Computed values

We ran r2SCAN meta-GGA on Na3B3Te2O12 (#230) and found that its density ρ is 4.95 g/cm³, its formation energy ΔE_cp relative to the most competing phases is 131 meV atom⁻¹ and its energy of cohesion is 4.80 eV/atom.
We ran HSE06 hybrid DFT on Zn26SnTe27 (#216) and found that its calculated E_g (with SOC) is 0.93 eV.
We ran r2SCAN+rVV10 on Cs2MoTeF12 (#1) and found that its density ρ is 4.26 g/cm³, its formation energy ΔE_cp relative to the most competing phases is 27 meV atom⁻¹ and its energy of cohesion is 4.04 eV/atom.
When ZrW2O8 (P-1) is calculated with G0W0 with spin-orbit coupling, the calculated energy gap is 2.7 eV. Experiment gives ZrW2O8 (P213) a band gap of 4.0 eV (powder).
We ran r2SCAN meta-GGA on Be6PbGe5P12 (#5) and found that its total magnetic moment per atom is 0.0 μB/atom.
We ran r2SCAN meta-GGA on a (110)-oriented FeCoNiGa surface (#216) and found that its surface energy per unit area is 1.9 J/m^2.
When ThCr2Si2-type SrPd2Sb2 is calculated with r2SCAN meta-GGA, the density ρ is 7.59 g/cm³, the formation energy ΔE_cp relative to the most competing phases is 12 meV atom⁻¹, the energy of cohesion is 3.83 eV/atom and the density of states at the Fermi level is 0.36 per eV per atom.
When MgGe2TeSe2 (P-3m1) is calculated with r2SCAN+rVV10, the calculated E_g (direct) is 1.09 eV.
We ran r2SCAN meta-GGA on B2CN2 (#156) and found that its G-modulus is 424 GPa and its Young's modulus is 940 GPa.
We ran r2SCAN meta-GGA on MgZr6O12 (#148) and found that its mean atomic volume is 12 Å3/atom.
When BaCdHfTe4 (#40) is calculated with r2SCAN+rVV10, the bulk modulus is 24 GPa.
We ran r2SCAN meta-GGA on interstitial H in Nb7MoCo8Sn8 (F-43m) (remark: in a cell of 24 atoms) and found that its H binding energy (one added atom) is -0.78 eV and its effective volume of one added hydrogen atom is 3.3 Å^3.
When GdBi11O12(SO3)6 (#1) is calculated with r2SCAN meta-GGA, the heat of formation is -1.5 eV/atom.
We ran r2SCAN+rVV10 on a (110)-oriented Cu3AuI4 surface (#215) (remark: perhaps lowered by a distortion) and found that its surface energy per unit area is 0.2 J/m^2.
We ran r2SCAN meta-GGA on NaMo2O5 (P-1) and found that its total magnetic moment per atom is 0.0 μB/atom.
We ran HSE06 hybrid DFT on ZrSi2N4 (#164) and found that its calculated E_g (direct) is 2.33 eV and its calculated E_g (with SOC) is 1.94 eV.
When the (010) surface of Sr3NTe (Cmcm) is calculated with r2SCAN meta-GGA, the surface energy per unit area is 0.3 J/m^2.
We ran r2SCAN+rVV10 on CuGaGeTe4 (#82) and found that its mean atomic volume is 29 Å3/atom.
When CsSbSe2 (#2) is calculated with an optimally tuned hybrid with spin-orbit coupling, the calculated energy gap is 2.7 eV.
We ran r2SCAN+rVV10 on Cs2Pd9Pt4Rh2Te30 (#162) and found that its heat of formation is -0.4 eV/atom.
We ran HSE06 hybrid DFT on RbLaSiO4 (#62) and found that its calculated E_g (direct) is 6.41 eV.
We ran r2SCAN+rVV10 on SiO2 (#12) and found that its mean atomic volume is 17 Å3/atom. Experimentally, it has a volume of 19.52 Å³/atom (340 K, diffraction).
When Ta3W12MoN24 (#162) (rich: N) is calculated with r2SCAN meta-GGA, the E_surf for the lowest-energy termination of the most easily formed face in the N-rich limit is 1.68 J/m^2 and the N-rich-limit work function ϕ of the energetically favoured termination of the easiest-to-form face is 7.64 eV.
When In2IrO6 (P42/mnm) is calculated with r2SCAN+rVV10, the total magnetic moment per atom is 0.0 μB/atom.
When LiCoP (#189) is calculated with r2SCAN+rVV10, the G-modulus is 75 GPa and the Young's modulus is 190 GPa.
When Ca3Fe2Te2O12 (#142) is calculated with r2SCAN meta-GGA, the heat of formation is -2.0 eV/atom.
We ran r2SCAN meta-GGA on CaMgCd2Te4 (I-4) and found that its mean atomic volume is 37 Å3/atom.
We ran r2SCAN meta-GGA on Sc2ZrTi2N5 (R-3m) and found that its Wulff-shape surface energy Σγ_hkl A_hkl/ΣA_hkl is 1.42 J/m^2, its surface area fraction of the dominant form on the equilibrium crystal shape is 100 %, its Wulff shape flatness is 1, its Wulff shape elongation is 1, its equilibrium crystal shape (ECS) sphericity Ψ is 0.81 and its E_form (5 nm NP) is -1.890 eV/atom.
When Ru2TiGe (#123) is calculated with HSE06 hybrid DFT, the heat of formation is -0.9 eV/atom.
When CrWO6 (#2) is calculated with r2SCAN+U+rVV10, the total magnetic moment per atom is 0.0 μB/atom.
We ran r2SCAN meta-GGA on PbF2 (#225) and found that its bulk modulus is 77 GPa. In the lab, it shows a bulk modulus of 63 GPa (at 296 K, from adiabatic elastic data).
When Cs2ZnTe2 (#72) is calculated with r2SCAN+rVV10, the density ρ is 4.65 g/cm³ and the energy of cohesion is 2.73 eV/atom.